| Compound | Symmetry | lab value | Functional | Remark | Highest spin magnetic moment among all atomic sites [μB] |
|---|---|---|---|---|---|
| F<sub>6</sub>KMn | R-3m | - | MS-PBEl | - | 2.043 |
| Sr4Fe4O11 | Cmmm | ordered moment 3.55 μB (orthorhombic oxygen-vacancy-ordered perovskite, powder, for Fe, neutron diffraction) | DFT-HSE06 | not the ground state | 4.053 |